MgW intermetallic (Cmmm), (001) biaxial strain, ε = -1.5%
functional: DFT-PBEsol
remark: without LO-TO splitting
highest optical phonon frequency at Γ: 295 cm⁻¹

Te-I, (0001) biaxial strain, ε = -3%
functional: PBEsol+D3
remark: without LO-TO splitting
highest optical phonon frequency at Γ: 113 cm⁻¹
measured: unstrained Te (P3221): highest zone-centre phonon 141 cm⁻¹ (Raman at room temperature)

cobalt nickel telluride CoNiTe₂ (P-3m1), uniaxial [0001] strain of -2%
functional: DFT-PBE
remark: without LO-TO splitting
highest optical phonon frequency at Γ: 228 cm⁻¹

barium iron niobium oxide BaFe₂NbO₆ (R3)
functional: SevenNet-0 (machine-learned potential)
remark: without LO-TO splitting
highest optical phonon frequency at Γ: 672 cm⁻¹

gold sulfide Au₂S (Pn-3m)
functional: WC
remark: without LO-TO splitting
highest optical phonon frequency at Γ: 418 cm⁻¹

Hf₂GeSiO₈ (I-4)
functional: DFT-PBEsol
remark: without LO-TO splitting
highest optical phonon frequency at Γ: 850 cm⁻¹

Al3GaO6 (Cm), -3% biaxial strain in the (010) plane
functional: DFT-PBEsol
remark: without LO-TO splitting
highest optical phonon frequency at Γ: 852 cm⁻¹

tantalum niobium nitride TaNb₅N₆ (Pmm2)
functional: PET-OMat-S (machine-learned potential)
remark: without LO-TO splitting
highest optical phonon frequency at Γ: 648 cm⁻¹

BiNbC2 (P63mc)
functional: PBE+D3(BJ)
remark: without LO-TO splitting
highest optical phonon frequency at Γ: 720 cm⁻¹

B2 RuTi (Pm-3m), uniaxial [110] strain of +1.2%
functional: PET-OMat-S (machine-learned potential)
remark: without LO-TO splitting
highest optical phonon frequency at Γ: 216 cm⁻¹

SnGeSe4, sheet, -2.4% biaxial strain in its plane
functional: PET-OMAD-S (machine-learned potential)
remark: without LO-TO splitting
highest optical phonon frequency at Γ: 275 cm⁻¹

ordered In₀.₅Ga₀.₅S, 2D slab, strained -1% along both in-plane axes
functional: DFT-r2SCAN
remark: without LO-TO splitting
highest optical phonon frequency at Γ: 342 cm⁻¹

tantalum oxide Ta₂O₅ (Cmmm), uniaxial [100] strain of +3%
functional: PET-OMAD-S (machine-learned potential)
remark: without LO-TO splitting
highest optical phonon frequency at Γ: 823 cm⁻¹

YSc2GaN4 (I4/mmm)
functional: SevenNet-l3i5 (machine-learned potential)
remark: without LO-TO splitting
highest optical phonon frequency at Γ: 509 cm⁻¹

SnPbSTe (R3m)
functional: PET-OMAD-S (machine-learned potential)
remark: without LO-TO splitting
highest optical phonon frequency at Γ: 258 cm⁻¹

ZrHf₂CN₂ (I4mm)
functional: MACE-MPA-0 (machine-learned potential)
remark: without LO-TO splitting
highest optical phonon frequency at Γ: 545 cm⁻¹

HfSiSe (P4/nmm), (001) biaxial strain, ε = +2%
functional: DFT-PBE
remark: without LO-TO splitting
highest optical phonon frequency at Γ: 328 cm⁻¹

cadmium telluride CdTe, uniaxial [001] strain of +0.5%
functional: PET-OMAD-S (machine-learned potential)
remark: without LO-TO splitting
highest optical phonon frequency at Γ: 144 cm⁻¹
measured: unstrained CdTe (F-43m): highest zone-centre phonon 141 cm⁻¹ (Raman scattering)

PbAg₂AsI (P3m1)
functional: PBE+D3
remark: without LO-TO splitting
highest optical phonon frequency at Γ: 185 cm⁻¹

Nb₂W₂Mo₃ intermetallic (R3m)
functional: PET-OMat-S (machine-learned potential)
remark: without LO-TO splitting
highest optical phonon frequency at Γ: 213 cm⁻¹

As2Se3 (C2/m), on the lattice of As2Te3
functional: rVV10
remark: without LO-TO splitting
highest optical phonon frequency at Γ: 228 cm⁻¹

InGaAl2N4 (I-4), +2.4% uniaxial strain along [100], other dimensions held
functional: DFT (LDA)
remark: without LO-TO splitting
highest optical phonon frequency at Γ: 696 cm⁻¹

ordered Ti₂Ge₀.₅Si₀.₅ (P-6m2)
functional: DFT-PBE
remark: without LO-TO splitting
highest optical phonon frequency at Γ: 346 cm⁻¹

ordered Hf₀.₅Zr₀.₅Se₂ (P-4m2)
functional: MACE-MPA-0 (machine-learned potential)
remark: without LO-TO splitting
highest optical phonon frequency at Γ: 207 cm⁻¹